DFT (LDA) predicts that CuSc₄AlTe₈ (space group P4̄2m) has a volume of 31.9 Å3/atom.
HISS gives ordered AgBSe₀.₅Te₁.₅ (space group C2) a theoretical min. direct gap of 2.075 eV and a hole conductivity effective mass (directional harmonic mean) of 0.253 m_0.
As measured, Ga2Se3 (Cc) has a volume of 24.56 Å³/atom (diffraction). DFT (LDA) predicts that orthorhombic Ga₂Se₃ has a volume of 23.4 Å3/atom.
r²SCAN50 predicts that YGaSe₂ (space group R3̄m) has a theoretical min. direct gap of 4.124 eV.
DFT-r2SCAN predicts that GeSe2 (space group C2221) (on the lattice of SiSe2) has a mean nearest-neighbour distance of 2.348 Å and a mean bond length between the Ge site and its 4 nearest neighbours of 2.359 Å.
DFT-PBEsol gives NbRh₂Al₃ (space group P4/mmm) a volume of 14.2 Å3/atom.
DFT-r2SCAN predicts that BaCuAs (space group P6̄m2) (at the lattice parameters of BaCuP) has a min. optical phonon freq. at Γ (imag. as negative) of 110.5 cm-1.
DFT-r2SCAN predicts that Ru2Ni (space group P-3m1) (+1.6% biaxial strain in the (0001) plane) has a strain along the (0001) plane normal of -0.817 %.
DFT-r2SCAN predicts that HfZr2Pd (space group P4/mmm) has an electronic density of states near the Fermi level (within about 0.2 eV) of 0.869 states/eV per atom, an avg. Fermi velocity vF of 3.293 10⁵ m/s, a polarization-averaged intraband plasma energy of 3.927 eV, an unscreened plasma energy in the basal plane of 4.078 eV, a (ρλ)_avg over directions of 13.09 10⁻¹⁶ Ω m² and a ρλ figure of merit for basal-plane transport of 12.57 10⁻¹⁶ Ω m².
PET-OMat-S (machine-learned potential) gives D022 VAl3 (space group I4/mmm) (remark: without LO-TO splitting) a highest optical phonon frequency at Γ of 384 cm-1.
rev-vdW-DF2 gives Mg₂SeBr₂ (space group P3̄m1) a theoretical band gap of 2.95 eV.
DFT-PBEsol predicts that ordered Ta₀.₇₅Nb₀.₂₅Pd₂ (space group C2/m) has a bulk modulus B of 230 GPa.
DFT-HSE06 predicts that SrHOI (space group P63mc) (at 6 GPa) has a theoretical min. direct gap of 5.119 eV.
DFT-r2SCAN gives ordered Sc₀.₅Al₀.₅N (space group P3m1) (-1% equibiaxial strain in (112̄0)) a volume of 12.3 Å3/atom.
DFT-PBEsol predicts that Ga₅AlP₃Sb₃ (space group P3m1) (remark: without LO-TO splitting) has a highest optical phonon frequency at Γ of 423 cm-1.
DFT-PBEsol predicts that ordered In₀.₇₅Al₀.₂₅N (space group P4̄3m) (+2% equibiaxial strain in (001)) has a volume of 14.2 Å3/atom.
rMS-RPBEl gives YCr2GeSi (space group I4mm) (remark: not the ground state) an electronic density of states near the Fermi level (within about 0.2 eV) of 0.826 states/eV per atom, a spin polarization near EF of 11.91 % and a highest spin magnetic moment among all atomic sites of 1.405 μ_B.
In the lab, Y2OS2 (P21/c) shows a volume of 19.20 Å³/atom (293 K, diffraction). DFT-r2SCAN gives Y2OS2 (space group Ibam) a volume of 19.4 Å3/atom.
rev-vdW-DF2 predicts that Mo2RuAl3 (space group P63/mmc) has an electronic density of states near the Fermi level (within about 0.4 eV) of 0.551 states/eV per atom.
SCAN+rVV10 gives CuIn₂PSe₂ (space group I4̄m2) (pressurized to 2 GPa) a volume of 23.8 Å3/atom.
HSE12s predicts that ZrIrCoAl (space group F4̄3m) has a theoretical band gap of 0.00 eV.
DFT (LDA) predicts that Al₅PBi₂Sb₂ (space group R3m) has a min. optical phonon freq. at Γ (imag. as negative) of 30.20 cm-1.
DFT-r2SCAN predicts that BaMoO₄ (space group P2₁/m) (remark: doubtful) has a CBM effective mass of 3.45 m_0.
DFT-HSE06 predicts that KAgTe (space group P4/nmm) has a volume of 31.0 Å3/atom.
LC-ωPBE gives InAlWO₆ (space group P3̄1c) (+1% equibiaxial strain in (0001)) (remark: doubtful: the run may have ended in a false, metastable or unconverged electronic or spin state) a theoretical band gap of 9.86 eV.
optB88-vdW predicts that TiTeH₂ (space group R3̄m) (at the lattice parameters of HfTeH₂) has an electronic density of states near the Fermi level (within about 0.2 eV) of 0.188 states/eV per atom.
DFT-r2SCAN predicts that Ti₄PtLi (space group P4/mmm) (-1.6% equibiaxial strain in (110)) has a strain along the (110) plane normal of 1.109 %.
DFT-r2SCAN predicts that MgAgCu (space group P4/nmm) has an a-axis length of 3.076 Å, a cell parameter along the c axis of 10.02 Å, a mass density of 6.855 g/cm3 and a mean nearest-neighbour distance of 2.681 Å.
DFT-r2SCAN predicts that FePt₃B₂ (space group Fmm2) (at the lattice parameters of FeNi₃B₂) has a min. optical phonon freq. at Γ (imag. as negative) of -105.3 cm-1.
DFT-PBEsol gives ordered CeCoSi₂.₅Ge₀.₅ (space group Amm2) an electronic density of states near the Fermi level (within about 0.4 eV) of 1.488 states/eV per atom, a shear modulus (VRH average) of 74.32 GPa, an aggregate Young's modulus Y (VRH) of 187.6 GPa, an ω_max(Γ) of the simulation cell of 425.4 cm-1, a CeCoGe₃–CeCoSi₃ mixing energy (I4mm endmembers as reference) of 0.186 meV atom⁻¹ and a νH of 0.262.
DFT-PBEsol predicts that Zr2GaSb3 (space group P-4m2) (+1.2% shear strain between [100] and [001]) has an electronic density of states near the Fermi level (within about 0.2 eV) of 0.362 states/eV per atom, a strain-induced change in total energy of 0.634 meV atom⁻¹ and a stress in shear of 0.771 GPa.
PET-OMat-S (machine-learned potential) gives Y4Hf3ZrAs4 (space group C2/m) a shear modulus (VRH average) of 51.57 GPa, an aggregate Young's modulus Y (VRH) of 130.3 GPa, a νH of 0.264, a longitudinal sound velocity vl (polycrystalline) of 4.468 km/s, a polycrystalline transverse sound velocity of 2.532 km/s and a ΘD (elastic) of 298.9 K.